DFT results

compound; symmetry; system; theory; remark; result; observed
SbVBr8; #3; under biaxial strain of -4.5% in the (010) plane; GW (G0W0@PBE); doubtful: the step to a band edge, which was taken from another method's bands, may not hold here; computed smallest direct gap 1.085 eV; -
monoclinic sodium carbonate; -; under uniaxial strain of +2% in the [001] direction; HSE06@PBE; -; computed band gap 5.8 eV; -
LiAlSi; #129; -; PBEsol; -; volume 17 Å³/atom; LiAlSi (F-43m): volume 17.38 Å³/atom (diffraction)
La4YLuO9; #8; -; PBEsol; -; mean electron effective mass 1.30 m_e; -